r2SCAN gives orthorhombic Ti₂NbCN₂ [No. 38] a density of states within about 0.4 eV of the Fermi energy of 0.371 states/eV per atom.
r2SCAN gives a (110) slab of rock-salt NaBr (12.6 Å thick layer) an electron affinity (EA) of 1.78 eV. In the lab, NaBr (Fm-3m) shows an electron affinity of 0.4 eV (experimental parameter quoted from the review by Poole et al.).
PBEsol predicts that a (101) slab of tetragonal NiO [No. 131] (9.7 Å thick layer) has a γ_surf of 1.22 J/m2.
PET-MAD-S 1.6 (machine-learned potential) gives trigonal MgCdZn₂S₄ [No. 156] a c44 of 19.11 GPa.
HSEsol gives tetragonal Ba₂ScTaO₆ [No. 123] a computed widest band gap in the vicinity of the Fermi level of 2.296 eV and a computed electronic gap between occupied and empty levels of 2.296 eV. Measurements on Ba2ScTaO6 (Fm-3m) find a band gap of 4.66 eV (powder, diffuse reflectance).
HSE06 predicts that a (110) slab of MgAgAs-type ScAuSn (6.8 Å thick layer) has a computed E_gap of 0.00 eV.
PBE predicts that a (001) slab of cubic In₂PAs [No. 198] (7.4 Å thick layer) (remark: doubtful: the cells may differ in a second way, such as a distortion that only some of them made, so their differences needn't come from the stated change) has a computed E_gap of 1.23 eV.
GW (G0W0 from PBEsol) predicts that tetragonal CaMgSe₂ [No. 123] has a computed E_gap of 2.22 eV.
PET-OMat-S (machine-learned potential) gives Cd3MnZn2O6 [Cm] a polycrystalline transverse sound velocity of 2.072 km s⁻¹ and a Debye temperature Θ_D from the average sound velocity of 283.4 K.
r2SCAN predicts that spinel Y₂MgSe₄ has a computed E_gap of 1.83 eV.
PBE predicts that the point defect Cl_S (site 2 of 7) in triclinic Hf₄S₇O [No. 1] (14.3% Cl doping) has a computed widest band gap in the vicinity of the Fermi level of 1.086 eV and a computed electronic gap between occupied and empty levels of 0.000 eV.
PBE predicts that the point defect N_O (next to 1 Ge and 2 Hf) in orthorhombic HfGeO₄ [No. 65] (6.25% N doping) has a length of lattice vector a of 6.561 Å, a lattice parameter b of 6.692 Å, a unit cell dimension c of 3.088 Å, an avg. dopant–NN distance (3 neighbors) of 2.053 Å and a per-atom volume change ΔV/V_0 of 0.772 %.